HfZrMo4O16 [C2], +1% biaxial strain in the (001) plane / DFT-HSE06 / calculated minimum direct band gap 4.416 eV / optical transition energy (median) 8.282 eV
Ta₃NbO₁₀ [Cm], under 8 GPa pressure / DFT-r2SCAN (remark: doubtful: the cell's symmetry or starting geometry may have kept it from a lower structure) / calculated minimum direct band gap 3.102 eV
KAsZr₂O₆ [Amm2], under 6 GPa pressure / DFT-r2SCAN / calculated minimum direct band gap 4.120 eV
tungstic oxide [P6₃22] / SCAN / calculated minimum direct band gap 1.691 eV [expt.: WO3 (P21/c): smallest direct gap = 3.5 eV (direct optical gap, photoelectrochemical)]
carborundum [P3m1], (112̄0) biaxial strain, ε = +1% / DFT-HSE06 / calculated minimum direct band gap 3.792 eV / hole conductivity effective mass (directional harmonic mean) 0.587 mₑ [expt.: unstrained SiC (3C, F-43m): smallest direct gap = 6.0 eV (298 K); unstrained SiC (phase not stated): hole mass = 1 m_e]
C₄H₅F₂NO₂ [P2₁/c], under 1.5 GPa pressure / TASK / calculated minimum direct band gap 6.920 eV
Cd2AlBiO6 [R3] / DFT-HSE06 / calculated minimum direct band gap 1.978 eV
orthorhombic barium silicide, under biaxial strain of +3.6% in the (100) plane, other dimensions fixed / r2SCANh / calculated minimum direct band gap 1.607 eV [expt.: BaSi2 (Pnma): smallest direct gap = 1.39 eV (film, 500 nm, 295 K, direct absorption edge from photocurrent spectrum)]
Cd₂BO₃F [R3̄c] / B3LYP / calculated minimum direct band gap 4.705 eV / polycrystalline shear modulus in the Voigt-Reuss-Hill approximation 10.29 GPa / VRH Young's modulus 29.33 GPa / elastic constant C11 113.1 GPa / elastic constant C12 58.41 GPa / elastic constant C13 52.66 GPa
In₂GaAlS₄ [I4̄] / DFT (LDA) / calculated minimum direct band gap 1.839 eV
InGaS₃ [P6₁], uniaxial strain ε = -4.5% along [0001] / DFT-PBEsol / calculated minimum direct band gap 2.075 eV [expt.: unstrained InGaS3 (P61): band gap = 2.73 eV (imaging spectroscopic ellipsometry)]
CsNaBr₂ [P4/nmm], (001) biaxial strain, ε = -0.75% / DFT-HSE06 / calculated minimum direct band gap 5.218 eV / hole conductivity effective mass (directional harmonic mean) 1.227 mₑ / E(ε) − E(0) 0.550 meV/atom / mean in-plane stress σ∥ (positive = tensile) -0.239 GPa
Ga₂Al₃P₅ [Cm], +1.5% [100] uniaxial strain, lateral dimensions fixed / DFT-HSE06 / calculated minimum direct band gap 2.744 eV / optical transition energy (median) 5.489 eV
LiAs₃O₈ [C2/m], (001) biaxial strain, ε = -3% / evGW@r2SCAN / calculated minimum direct band gap 5.425 eV
C₄H₁₀F₄GeS₂ [P2₁/c], under 4.5 GPa pressure / MS0 / calculated minimum direct band gap 5.261 eV
Ga2Al3N5 [I4/mmm] / DFT-HSE06 / calculated minimum direct band gap 4.336 eV [expt.: Ga2Al3N5 (alloy, P63mc): band gap = 5.0 eV (film, 10 K, band-edge photoluminescence peak)]
silicon dioxide [Imma] / DFT-r2SCAN / calculated minimum direct band gap 2.831 eV [expt.: SiO2 (P42/mnm): optical gap = 8.75 eV (single crystal, 290 K, optical absorption threshold)]
CdZnTe₂ [R3m], (0001) biaxial strain, ε = -1% / HSE06@PBE / calculated minimum direct band gap 1.598 eV
K₃BrI₂ [Imm2] / DFT-HSE06 / calculated minimum direct band gap 4.918 eV
hafnium disulphide [Pca2₁] / DD-RSH-CAM / calculated minimum direct band gap 2.177 eV
Ba4Hf3Se10 [I4/mmm] / HISS+SOC / calculated minimum direct band gap 1.473 eV
KLaSSe [R3m] / DFT-HSE06 / calculated minimum direct band gap 3.563 eV
indium monobromide [Cmcm] / GW (G0W0@PBE) / calculated minimum direct band gap 1.694 eV [expt.: smallest direct gap = 2.33 eV (2 K, polarised reflection)]
NbVO₅ [P4/nmm] / DFT-HSE06 / calculated minimum direct band gap 3.133 eV
Ti2Pt2InSb [I-42d], +2.4% biaxial strain in the (001) plane / AK13 / calculated minimum direct band gap 0.862 eV
C₄H₁₂Cl₂PtS₂ [P2₁/c], under 0.5 GPa pressure / ωB97X / calculated minimum direct band gap 9.229 eV
Pb4Nb2O9 [P63/m] / DFT-HSE06 / calculated minimum direct band gap 3.842 eV
lithium metagermanate [Cc] / DFT-HSE06 / calculated minimum direct band gap 5.412 eV [expt.: Li2GeO3 (Cmc21): optical gap = 6.0 eV]
ZnSc₂SnN₄ [Pm] / GW (G0W0@PBE) / calculated minimum direct band gap 1.695 eV
SnC₂N₂Se₂ [P1̄] / DSH / calculated minimum direct band gap 3.502 eV
Zr₂SiGeO₈ [I4̄m2] / DFT-HSE06 / calculated minimum direct band gap 6.793 eV
HgMg₂S₂Se [R3m] / SCAN0 / calculated minimum direct band gap 2.447 eV